Calculated properties

Within LDA (VWN), Fe<sub>6</sub>Co<sub>4</sub>NiPd (#139) is found to have a net magnetic moment μ of 1.99 μB per atom.
KMnS<sub>2</sub> (#15) was studied in PBE, where its net magnetic moment μ equals 0.50 μB per atom.
The (001) facet of rutile vanadium dioxide (#136) (5.6 Å thick film) was studied in LDA, where its net magnetic moment μ equals 0.31 μB per atom.
ZrVS<sub>4</sub> (#7) was studied in HSE06, where its net magnetic moment μ equals 0.17 μB per atom.
The (110) facet of bcc iron (#229) (5.9 Å thick film) was studied in r2SCAN, where its net magnetic moment μ equals 2.82 μB per atom.
Within r2SCAN, CoNi<sub>2</sub> (#164) is found to have a net magnetic moment μ of 1.06 μB per atom.
Within PBEsol, the (110) surface of rock-salt TbSe (Fm-3m) (4.1 Å film) is found to have a net magnetic moment μ of 2.78 μB per atom.
The (001) facet of FeCo<sub>2</sub> (#139) (21.3 Å thick film) was studied in PBEsol, where its net magnetic moment μ equals 1.95 μB per atom.
Within LDA, a sheet of CrPSe4 (C2/m) (2 layers) is found to have a net magnetic moment μ of 0.49 μB per atom.
The (110) surface of cubic Heusler Mn3Ge (Fm-3m) (8.0 Å film) was studied in PBE (remark: doubtful), where its net magnetic moment μ equals 0.94 μB per atom.
Within r2SCAN, CdIrO<sub>3</sub> (#63) is found to have a net magnetic moment μ of 0.20 μB per atom.
The (001) facet of Fe<sub>4</sub>Ni (#139) (7.1 Å thick film) was studied in revPBE, where its net magnetic moment μ equals 2.40 μB per atom.
The (110) facet of Fe<sub>2</sub>Ni (#139) (6.9 Å thick film) was studied in PBEsol, where its net magnetic moment μ equals 2.00 μB per atom.
Within PBEsol, a (100) film of TiNbO4 (about 10 Å thick ({110} on the underlying tetragonal axes), with Se for the outermost O) is found to have a net magnetic moment μ of 0.06 μB per atom.
In the lab, Fe0.4Ni0.6 (alloy, Fm-3m) shows a saturation moment per atom of 1.5 μB (magnetisation). Within LDA, Fe<sub>2</sub>Ni<sub>3</sub> (#12) is found to have a net magnetic moment μ of 1.30 μB per atom.
Within r2SCAN, the (110) surface of Fe3CoB2 (Fmm2) (3.5 Å film) is found to have a net magnetic moment μ of 1.43 μB per atom.
Within PBEsol, the (111) facet of L12 MnNi<sub>3</sub> (6.1 Å thick film) is found to have a net magnetic moment μ of 1.28 μB per atom.
CdMnSe<sub>2</sub> (#160) was studied in PW91, where its net magnetic moment μ equals 1.25 μB per atom.
The (110) surface of PdNi3 (Pmmm) (4.1 Å film) was studied in WC, where its net magnetic moment μ equals 0.63 μB per atom.
Within PBEsol, HfVO<sub>4</sub> (#7) is found to have a net magnetic moment μ of 0.17 μB per atom.
The (0001) facet of Fe<sub>3</sub>Ni<sub>2</sub> (#166) (8.2 Å thick film) was studied in LDA, where its net magnetic moment μ equals 1.97 μB per atom.
The (110) facet of CoCuAl (#107) (4.0 Å thick film) was studied in WC, where its net magnetic moment μ equals 0.36 μB per atom.
Within PBEsol, a (0001) film of VSi2 (about 10 Å thick) is found to have a net magnetic moment μ of 0.19 μB per atom.
Within HSE06, a sheet of NiPSe2S (remark: not the ground state) is found to have a net magnetic moment μ of 0.40 μB per atom.